Calculated properties

## Y2NS (R-3m), (10-14) surface
r2SCAN results
specific surface energy: 0.89 J/m2

## intermetallic HfMo (Pm3̄m)
r2SCAN results
density: 12.56 g/cm³
decomposition energy ΔEd (compound minus competing phases): 187 meV per atom
atomisation energy per atom: 5.93 eV atom⁻¹
total density of states (TDOS) at EF: 1.83 per eV per atom

## Bi-II
r2SCAN+rVV10 results
enthalpy of formation: 0.07 eV atom⁻¹

## SrSi2 (P63/mmc)
r2SCAN results
volume: 23.1 Å3/atom
experimental value: SrSi2 (P4332): volume 23.26 Å³/atom (diffraction)

## Nb6IrSi (P-4m2)
r2SCAN results
calculated E_gap: 0.00 eV

## BeSe (P63mc)
r2SCAN+rVV10 results
calculated E_gap: 3.46 eV
experimental value: BeSe (F-43m): band gap 4.0 eV

## half-Heusler MgCuSb
r2SCAN+rVV10 results
density: 5.95 g/cm³
decomposition energy ΔEd (compound minus competing phases): -56 meV per atom
atomisation energy per atom: 3.24 eV atom⁻¹
total density of states (TDOS) at EF: 0.11 per eV per atom

## NaScTi2O6 (Pmc21)
PBE0 results
ε_inf: 4.91
frequency of the softest optical mode at the Brillouin-zone center: 137 cm-1
ω_max(Γ) with LO–TO splitting: 876 cm-1

## NaDy3Mn4B16 (Pm)
r2SCAN results
density: 6.57 g/cm³
decomposition energy ΔEd (compound minus competing phases): 50 meV per atom
total density of states (TDOS) at EF: 0.17 per eV per atom

## MgMoO4 (P-1)
r2SCAN+U results
magnetization M: 0.00 μB/atom

## NiWO4 (P-1)
r2SCAN+U results
enthalpy of formation: -1.89 eV atom⁻¹
experimental value: NiWO4 (P2/c): formation enthalpy -1127 kJ/mol

## lead bismuth telluride Pb₇Bi₄Te₁₃ (P1̄), temperature: 600, bands: hse06, carriers: electrons, doping: 19
phonons at Γ and the response to a field (r2SCAN+rVV10) results
AMSET input static dielectric constant ε0: 144.8
effective polar-optical-phonon (POP) energy: 14 meV

## bismuth tin telluride Bi₂SnTe₄ (R3̄m)
r2SCAN+rVV10 results
wavenumber of the softest optical phonon: 30 cm-1
ω_max(Γ) with LO–TO splitting: 143 cm-1

## Li₂MgCrRe₂B₆P₁₂ (110) (Cm), NSP calculation
r2SCAN results
remark: may be polar
specific surface energy: 1.88 J/m2

## LaSmGd2Cu2TiO10 (P21)
r2SCAN+U results
volume: 12.5 Å3/atom

## ordered Zr₀.₂Ti₀.₈C (I4/m), spin-orbit: if heavy
r2SCAN results
r2SCAN square-wire resistivity ρ (w = 8 nm, T = 300 K, any SOC correction included): 41.4 micro-ohm cm

## MgGa₂GeN₄ (I4̄2m)
HSE06 results
magnetization M: 0.00 μB/atom

## NbOF3 (Cc)
r2SCAN results
G: 17 GPa
elastic modulus: 45 GPa

## TlSc4Te7 (P-3m1)
r2SCAN results
volume: 31.4 Å3/atom

## magnesium telluride MgTe₂ (Pnnm)
r2SCAN results
Debye velocity vD: 2.16 km s⁻¹
maximum sound velocity over all directions: 4.23 km s⁻¹
min. single-crystal sound speed (all directions): 1.55 km s⁻¹
acoustic impedance Z (polycrystal): 18.4 MRayl
Cahill minimum thermal conductivity κ_min at 300 K: 0.42 W m⁻¹ K⁻¹

## MgHf3Co4Sb4 (P-43m)
r2SCAN results
density: 9.65 g/cm³
decomposition energy ΔEd (compound minus competing phases): 97 meV per atom
atomisation energy per atom: 4.66 eV atom⁻¹
total density of states (TDOS) at EF: 0.80 per eV per atom

## FeAsP (Pmn21), temperature: 900, bands: hse06, carriers: holes, doping: 19
phonons at Γ and the response to a field (r2SCAN) results
AMSET input static dielectric constant ε0: 33.1
effective polar-optical-phonon (POP) energy: 48 meV

## CdCN₂ (R3̄m)
HSE06, with r2SCAN's spin-orbit correction results
calculated energy gap of the photodiode's absorbing layer: 3.65 eV

## chalcopyrite In₀.₅Ga₀.₅P
HSE06 results
calculated minimum direct energy gap: 2.04 eV
experimental value: In0.5Ga0.5P (alloy, F-43m): band gap 1.9 eV (298 K, direct, random alloy (disordered Ga/In))